{"formula": "Hf3S5Te3Zr", "sg": "Pm", "case": "point defect I_Te (next to 2 Hf and 1 Zr), substitution level 1/6", "xc": "HSE12s", "computed widest band gap in the vicinity of the Fermi level [eV]": 0.283, "computed electronic gap between occupied and empty levels [eV]": 0.000}
{"formula": "CsRbLa2O4 (cesium rubidium lanthanum oxide)", "sg": "P-6m2", "case": "neutral point defect Va_Cs, 32-atom supercell", "xc": "DD-r2SCANH", "remark": "doubtful: the k-mesh, or the interpolation on it, may be too coarse", "computed widest band gap in the vicinity of the Fermi level [eV]": 4.749}
{"formula": "Zn4HfSnO8 (zinc hafnium tin oxide)", "sg": "P2/m", "xc": "RS-DDH", "computed widest band gap in the vicinity of the Fermi level [eV]": 4.045, "computed electronic gap between occupied and empty levels [eV]": 4.045}
{"formula": "Cs2ZnS2 (cesium zinc sulfide)", "sg": "Ibam", "case": "point defect Rb_Cs, substitution level 1/12", "xc": "DFT-PBEsol", "computed widest band gap in the vicinity of the Fermi level [eV]": 2.654, "computed electronic gap between occupied and empty levels [eV]": 2.654}
{"formula": "SnSi2Ge3", "sg": "Cc", "xc": "DFT-HSE06", "computed widest band gap in the vicinity of the Fermi level [eV]": 0.917, "computed electronic gap between occupied and empty levels [eV]": 0.917}
{"formula": "stannite Cu2HgSiTe4", "xc": "DFT-HSE06", "computed widest band gap in the vicinity of the Fermi level [eV]": 0.824, "computed electronic gap between occupied and empty levels [eV]": 0.824}
{"formula": "ScAl2N3", "sg": "Cm", "xc": "GW (G0W0 from r2SCAN)", "computed widest band gap in the vicinity of the Fermi level [eV]": 4.908, "computed electronic gap between occupied and empty levels [eV]": 4.908}
{"formula": "LaAuOS", "sg": "P21", "case": "N substituting for O (site 2 of 2), 1 in 8", "xc": "DFT-HSE06", "remark": "doubtful: a missing or small moment may come from starting with too little spin, or none", "computed widest band gap in the vicinity of the Fermi level [eV]": 3.030, "computed electronic gap between occupied and empty levels [eV]": 0.000}
{"formula": "GaAs (gallium arsenide)", "case": "point defect Re_Ga, substitution level 1/16", "xc": "DFT-HSE06", "computed widest band gap in the vicinity of the Fermi level [eV]": 1.250, "computed electronic gap between occupied and empty levels [eV]": 1.250, "lab value": "undoped GaAs (sphalerite, F-43m): band gap = 1.43 eV (at Γ)"}
{"formula": "InClBr2", "sg": "P1", "xc": "HSE06+D3(BJ)", "computed widest band gap in the vicinity of the Fermi level [eV]": 3.928, "computed electronic gap between occupied and empty levels [eV]": 3.928}
{"formula": "Li2LaYTe4 (lithium lanthanum yttrium telluride)", "sg": "P2/m", "case": "neutral point defect Li_Y, 32-atom supercell", "xc": "DFT-r2SCAN", "remark": "doubtful: the moment doesn't fit the electron count, so bands are partly filled on this k-mesh", "computed widest band gap in the vicinity of the Fermi level [eV]": 1.448, "computed electronic gap between occupied and empty levels [eV]": 0.000}
{"formula": "CdHgZn2S4 (cadmium mercury zinc sulfide)", "sg": "I-4", "case": "neutral point defect Hg_Cd, 32-atom supercell", "xc": "DFT-HSE06", "computed widest band gap in the vicinity of the Fermi level [eV]": 1.965, "computed electronic gap between occupied and empty levels [eV]": 1.965}
{"formula": "monoclinic LaO4Ta", "case": "point defect C_O (site 4 of 4), substitution level 1/16", "xc": "DFT-HSE06", "computed widest band gap in the vicinity of the Fermi level [eV]": 2.334, "computed electronic gap between occupied and empty levels [eV]": 2.334, "net magnetic moment of the simulation cell (spin only) [Bohr magnetons]": 2, "maximum atom-resolved spin moment [Bohr magnetons]": 1.104}
{"formula": "Sr8AuAs5 (strontium gold arsenide)", "sg": "I-4", "case": "neutral point defect C_i, 28-atom supercell", "xc": "DFT (LDA)", "remark": "doubtful", "computed widest band gap in the vicinity of the Fermi level [eV]": 0.384}
{"formula": "AgGaSTe", "sg": "Cc", "case": "point defect In_Ga, substitution level 1/8", "xc": "r2SCANh", "computed widest band gap in the vicinity of the Fermi level [eV]": 1.596, "computed electronic gap between occupied and empty levels [eV]": 1.596}
{"formula": "AgAlO2 (silver aluminum oxide)", "sg": "Pna21", "case": "point defect Nb_Al, substitution level 1/8", "xc": "DFT-r2SCAN", "computed widest band gap in the vicinity of the Fermi level [eV]": 1.030, "computed electronic gap between occupied and empty levels [eV]": 1.030, "lab value": "undoped AgAlO2 (Pna21): band gap = 2.95 eV (powder)"}
{"formula": "Pt2SSe5V", "case": "neutral point defect Va_Pt (next to 6 Se) in a sheet, 27-atom supercell", "xc": "HISS", "computed widest band gap in the vicinity of the Fermi level [eV]": 1.024, "computed electronic gap between occupied and empty levels [eV]": 1.024, "net magnetic moment of the simulation cell (spin only) [Bohr magnetons]": 3, "maximum atom-resolved spin moment [Bohr magnetons]": 1.668}
{"formula": "Ca4Bi6O13 (calcium bismuth oxide)", "sg": "Amm2", "case": "neutral point defect Va_O (site 1 of 5), 46-atom supercell", "xc": "DFT-r2SCAN", "computed widest band gap in the vicinity of the Fermi level [eV]": 1.590, "computed electronic gap between occupied and empty levels [eV]": 1.590, "lab value": "undoped Ca4Bi6O13 (Amm2): band gap = 2.82 eV (powder, diffuse reflectance)"}
{"formula": "PbZnS2 (lead zinc sulfide)", "sg": "P3m1", "case": "point defect Se_S (site 4 of 4), substitution level 1/16", "xc": "HSE06+D3(BJ)", "computed widest band gap in the vicinity of the Fermi level [eV]": 0.884, "computed electronic gap between occupied and empty levels [eV]": 0.884}
{"formula": "HgZn2SSe2", "sg": "Cm", "case": "neutral S vacancy, 36-atom cell", "xc": "r2SCAN+D3(BJ)", "computed widest band gap in the vicinity of the Fermi level [eV]": 1.319, "computed electronic gap between occupied and empty levels [eV]": 1.319}
{"formula": "wurtzite CdSe", "sg": "P63mc", "xc": "r2SCAN+SOC", "computed widest band gap in the vicinity of the Fermi level [eV]": 0.977, "computed electronic gap between occupied and empty levels [eV]": 0.977, "lab value": "band gap = 1.7 eV (bulk)"}
{"formula": "SrNb2O6 (strontium niobium oxide)", "sg": "C2/m", "case": "point defect N_O (site 1 of 3), substitution level 1/18", "xc": "GW (G0W0 from r2SCAN)", "remark": "doubtful", "computed widest band gap in the vicinity of the Fermi level [eV]": 2.420, "lab value": "undoped SrNb2O6 (P21/c): band gap = 4.18 eV (powder, UV-vis diffuse reflectance absorption edge)"}
{"formula": "orthorhombic KNbO3", "case": "point defect As_O (6-fold site), substitution level 1/18", "xc": "GW (G0W0 from r2SCAN)", "computed widest band gap in the vicinity of the Fermi level [eV]": 1.851, "computed electronic gap between occupied and empty levels [eV]": 1.851}
{"formula": "orthorhombic InS", "sg": "Pnnm", "case": "Pb substituting for S, 1 in 16", "xc": "SCAN+rVV10", "computed widest band gap in the vicinity of the Fermi level [eV]": 0.305, "computed electronic gap between occupied and empty levels [eV]": 0.247, "lab value": "undoped InS (orthorhombic, Pnnm): band gap = 2.11 eV (single crystal, 10 K, optical absorption)"}
{"formula": "Ba4GeBr4", "sg": "C2/m", "xc": "TM", "computed widest band gap in the vicinity of the Fermi level [eV]": 0.343, "computed electronic gap between occupied and empty levels [eV]": 0.343}
{"formula": "GeSiO4", "sg": "P-421m", "case": "neutral Si-on-Ge antisite, 24-atom cell", "xc": "HSEsol", "computed widest band gap in the vicinity of the Fermi level [eV]": 5.234, "computed electronic gap between occupied and empty levels [eV]": 5.234}
{"formula": "MgAl10O16 (magnesium aluminum oxide)", "sg": "R3m", "case": "point defect H_O (site 1 of 8), substitution level 1/16", "xc": "DFT-HSE06", "computed widest band gap in the vicinity of the Fermi level [eV]": 3.631, "computed electronic gap between occupied and empty levels [eV]": 1.533, "net magnetic moment of the simulation cell (spin only) [Bohr magnetons]": 1, "maximum atom-resolved spin moment [Bohr magnetons]": 0.093}
{"formula": "AsSb3Sn2Zn2", "sg": "C2", "case": "point defect Si_Sn, substitution level 1/8", "xc": "DFT-HSE06", "computed widest band gap in the vicinity of the Fermi level [eV]": 0.536, "computed electronic gap between occupied and empty levels [eV]": 0.536}
{"formula": "Ta2O5 (tantalum oxide)", "sg": "Pbam", "case": "neutral point defect Va_O (site 3 of 3), 28-atom supercell", "xc": "DFT-PBEsol", "computed widest band gap in the vicinity of the Fermi level [eV]": 2.282, "computed electronic gap between occupied and empty levels [eV]": 0.943, "lab value": "undoped Ta2O5 (phase not stated): band gap = 3.85 eV (crystalline)"}
{"formula": "MgCdTe2 (magnesium cadmium telluride)", "sg": "Pmc21", "case": "point defect Se_Te (site 1 of 2), 6.25% Se doping", "xc": "evGW@r2SCAN", "computed widest band gap in the vicinity of the Fermi level [eV]": 2.834, "computed electronic gap between occupied and empty levels [eV]": 2.834}
{"formula": "InBiO4", "sg": "P2/c", "case": "neutral O vacancy (next to 2 Bi and 1 In), 24-atom cell", "xc": "B3LYP", "computed widest band gap in the vicinity of the Fermi level [eV]": 1.882, "computed electronic gap between occupied and empty levels [eV]": 1.882}
{"formula": "AlBGa2P4", "sg": "P3m1", "case": "point defect Se_P (next to 1 Al and 3 Ga), substitution level 1/16", "xc": "DFT-r2SCAN", "computed widest band gap in the vicinity of the Fermi level [eV]": 1.074, "computed electronic gap between occupied and empty levels [eV]": 0.000}